DFT results

According to r2SCAN, BaSrTiNbO6 (space group F-43m) (same cell size and shape as BaSrZrNbO6) has a computed bandgap energy of 0.0 eV.
At the N12-SX level, HP1-SiS2 (uniaxial strain ∥ [010]: +1.6%) shows a computed bandgap energy of 4.4 eV.
At the HSE06 level, TaNi2Ag (space group P4/mmm) (same cell size and shape as VNi2Ag) shows a computed bandgap energy of 0.0 eV.
According to HSE06, HfZrB4 (space group P6/mmm) (on the lattice of HfTaB4) has a computed bandgap energy of 0.0 eV.
According to DD-RSH-CAM+SOC, Ba3As2P4N8O6 (space group P-1) has a computed bandgap energy of 6.8 eV.
At the HSE06 level, CsY2TlSe4 (space group P-6m2) shows a computed bandgap energy of 2.3 eV.
According to HSE06, Sr2Ag2S2Se (space group C2/m) has a computed bandgap energy of 2.0 eV.
At the r2SCAN level, AgAl5 (space group Pmmm) shows a computed bandgap energy of 0.0 eV.
At the PBE0 level, NaAlO2 (space group P63/mmc) shows a computed bandgap energy of 3.9 eV.
According to WC, BaLu2Se3 (space group P-3m1) has a computed bandgap energy of 0.0 eV.
According to LDA, VPt2Ga (space group Fm-3m) has a computed bandgap energy of 0.0 eV.
At the HSE06 level, MgCd2ZnSe4 (space group Pmm2) shows a computed bandgap energy of 2.1 eV.
At the r2SCAN level, PtGe2 (space group Pnnm) (+1% biaxial strain in the (001) plane) shows a computed bandgap energy of 0.0 eV. In experiments on unstrained PtGe2 (Pnnm), the band gap is 0 eV (metallic, no gap).
At the CAM-B3LYP level, CdBe4S2Se3 (space group Imm2) (uniaxially strained by +3% along [010], zero transverse strain) shows a computed bandgap energy of 6.0 eV.
At the LDA level, In2S (space group R-3m) shows a computed bandgap energy of 0.0 eV.
At the PBEsol level, H4NF (space group P63mc) (pressurized to 9 GPa) shows a computed bandgap energy of 6.4 eV.
At the HSE06 level, GaGeO3 (space group P-31m) (uniaxial strain ∥ [11-20]: -3.6%) shows a computed bandgap energy of 4.1 eV.
According to DD-RSH-CAM, Ba2SrCaO8 (space group Immm) has a computed bandgap energy of 6.4 eV.
At the HSE06 level, YAlGe (space group P21/m) shows a computed bandgap energy of 0.0 eV.
According to evGW0@r2SCAN, Cs2SbOF5 (space group I4mm) has a computed bandgap energy of 7.2 eV.
At the PBEsol level, Zn3S2Se (space group I-4m2) (-1.5% (100) biaxial strain) shows a computed bandgap energy of 1.7 eV.
According to HSE06, Na2TlPO4 (space group I-42m) has a computed bandgap energy of 4.7 eV.
According to HSE06+D3(BJ), InSbSe3 (space group Cmc21) (uniaxial strain ∥ [100]: -3%) has a computed bandgap energy of 0.9 eV. When unstrained InSbSe3 (α, orthorhombic) is measured, the band gap is 1.1 eV.
According to GLLB-SC, NaSbSe2 (space group R-3m) (-1.5% (11-20) biaxial strain) has a computed bandgap energy of 1.3 eV. Experiment gives unstrained NaSbSe2 (Fm-3m) a band gap of 1.3 eV (298 K, approximate).
According to PBEsol+DMFT, Ta2NbRu (space group P4/mmm) (-0.75% (100) biaxial strain) has a computed bandgap energy of 0.0 eV.
According to r2SCAN, ordered Mg0.5Zn0.5O (space group R-3m) (sheared by +3.6% between the [0001] and [11-20] axes) has a computed bandgap energy of 3.3 eV. Experimentally, Mg0.5Zn0.5O (alloy) has a band gap of 4.5 eV (film).
At the HSE06 level, Rb2PdF3Cl (space group Amm2) (sheared by +4.5% between the [001] and [010] axes) shows a computed bandgap energy of 3.7 eV.
According to HSE06, HfSn2 (space group I4/mmm) has a computed bandgap energy of 0.0 eV.
At the HSE06 level, SnZn4SSe4 (space group R3m) shows a computed bandgap energy of 0.8 eV.
At the r2SCAN-L level, 4H-Ag (space group P63/mmc) (+2% (0001) biaxial strain) shows a computed bandgap energy of 0.0 eV. Experimentally, unstrained Ag (Fm-3m) has a band gap of 0 eV (a metal, no gap).
At the r2SCAN level, Sc3PtCu2 (space group P2/m) shows a computed bandgap energy of 0.0 eV.
According to DD-r2SCANH, CdTe (pressurized to 1 GPa) has a computed bandgap energy of 1.7 eV. In the lab, CdTe (sphalerite, F-43m) at ambient pressure shows a band gap of 1.5 eV (at Γ).